{"formula": "MgYNS", "sg": "P4/mmm, no. 123", "xc": "DFT (PBEsol)", "direction-averaged hole mass m_h (harmonic mean) [m₀]": 0.325, "G_Hill [GPa]": 80.61, "Young's modulus (Voigt–Reuss–Hill average) [GPa]": 195.5, "elastic tensor component C11 [GPa]": 274.9, "elastic tensor component C12 [GPa]": 70.31}
{"formula": "Zr2Zn", "sg": "C2/m", "xc": "DFT (r2SCAN)", "Zn-site bond length averaged over the 12 nearest neighbours [Å]": 3.044}
{"formula": "Na3MoO3F3", "sg": "R3, no. 146", "case": "-4.5% biaxial strain in the (0001) plane", "xc": "DFT (r2SCAN)", "static k value": 5.5}
{"formula": "LaRh2ZnIn2", "sg": "Cccm, no. 66", "xc": "hybrid DFT (HSE06)", "remark": "doubtful", "electronic DOS in a window of about ±0.4 eV centered on the Fermi energy [states/eV per atom]": 0.483}
{"formula": "Cs2Ga2Br5Cl", "sg": "P1, no. 1", "xc": "DFT (PBEsol)", "density ρ [g/cm3]": 3.700, "mean nearest-neighbor separation [Å]": 2.605, "b-axis lattice constant [Å]": 7.393, "unit cell dimension c [Å]": 8.568, "average distance between each Br atom and its closest neighbour [Å]": 2.396}
{"formula": "Ag2SnSb2", "sg": "R-3m", "xc": "DFT (r2SCAN)", "volume [Å3/atom]": 24.6}
{"formula": "Ga5P4Sb", "sg": "R3m", "case": "at 3 GPa", "xc": "DFT (r2SCAN)", "unit-cell parameter a [Å]": 3.901, "unit cell dimension c [Å]": 47.95, "density ρ [g/cm3]": 4.684, "mean nearest-neighbor separation [Å]": 2.355, "d_min(P–first shell) [Å]": 2.315, "d_max from P to its first coordination shell [Å]": 2.371}
{"formula": "TaWGe", "sg": "P4/nmm", "case": "on the lattice of TaVGe", "xc": "r2SCAN+SOC", "electronic DOS in a window of about ±0.2 eV centered on the Fermi energy [states/eV per atom]": 0.488}
{"formula": "Ag2Pd3Sn2", "sg": "R3m", "case": "on the lattice of Mg2Pd3Sn2", "xc": "DFT (PBEsol)", "electrical resistivity at 300 K [micro-ohm cm]": 11.4}
{"formula": "Sc2In2Ga3N7", "sg": "R3m, no. 160", "xc": "DFT (r2SCAN)", "density ρ [g/cm3]": 6.835, "mean nearest-neighbor separation [Å]": 2.194, "unit-cell parameter a [Å]": 3.137, "unit cell dimension c [Å]": 53.59, "Ga-site bond length averaged over the 6 nearest neighbours [Å]": 2.162}
{"formula": "Nb4CN", "sg": "P-3m1, no. 164", "xc": "BEEF-vdW", "softest optical mode frequency at q = 0 (negative if unstable) [cm^-1]": 79.47}
{"formula": "Cr2AlB2", "sg": "Cmmm, no. 65", "xc": "OFR2", "electronic DOS in a window of about ±0.4 eV centered on the Fermi energy [states/eV per atom]": 0.599}
{"formula": "In2Ga4NP4As", "sg": "P1, no. 1", "case": "+1% biaxial strain in the (100) plane, other dimensions held", "xc": "PET-OMAD-S+D3(BJ) (machine-learned potential)", "remark": "without LO-TO splitting", "highest-frequency Γ mode without LO–TO splitting [cm^-1]": 529}
{"formula": "ZrSn3SSe7", "sg": "P3m1, no. 156", "xc": "optB88-vdW", "elastic tensor component C33 [GPa]": 29.55, "elastic tensor component C44 [GPa]": 8.99, "Poisson's ratio (Hill)": 0.256}
{"formula": "Cd4HgTe5", "sg": "R3m", "xc": "PBEsol0+SOC", "theoretical E_gap [eV]": 1.30, "lab value": "Cd4HgTe5 (alloy, F-43m): band gap 1.05 eV (300 K, optical transmission)"}
{"formula": "MoRuRhPt", "sg": "Pmmm, no. 47", "xc": "DFT (r2SCAN)", "formation energy from the elements [eV atom⁻¹]": -0.18}
{"formula": "Ga6Se5S", "sg": "P3m1, no. 156", "case": "at 3 GPa", "xc": "r2SCAN+D3(BJ)-ATM", "theoretical E_gap [eV]": 1.23}
{"formula": "Ag2InSnSb2", "sg": "Cm, no. 8", "xc": "optB88-vdW", "remark": "doubtful: the k-mesh, or the interpolation on it, may be too coarse", "electronic DOS in a window of about ±0.4 eV centered on the Fermi energy [states/eV per atom]": 0.407}
{"formula": "Mg2Y2LuIn", "sg": "P-3m1, no. 164", "case": "+0.75% biaxial strain in the (0001) plane", "xc": "DFT (r2SCAN)", "remark": "without LO-TO splitting", "highest-frequency Γ mode without LO–TO splitting [cm^-1]": 243}
{"formula": "Mg4GeSe5", "sg": "I4/m", "xc": "hybrid DFT (HSE06)", "volume [Å3/atom]": 20.9}
{"formula": "Y2AgF8", "sg": "C2/m, no. 12", "xc": "PET-MAD-S 1.6 (machine-learned potential)", "volume [Å3/atom]": 14.5}
{"formula": "AuAg4In", "sg": "P3m1", "xc": "DFT (r2SCAN)", "remark": "doubtful", "electronic DOS in a window of about ±0.2 eV centered on the Fermi energy [states/eV per atom]": 0.253}
{"formula": "Sn2PtS3Se3", "sg": "P3m1, no. 156", "xc": "rVV10", "softest optical mode frequency at q = 0 (negative if unstable) [cm^-1]": 22.65}
{"formula": "Pb2STe", "sg": "R-3m, no. 166", "xc": "evGW@r2SCAN", "theoretical E_gap [eV]": 0.94}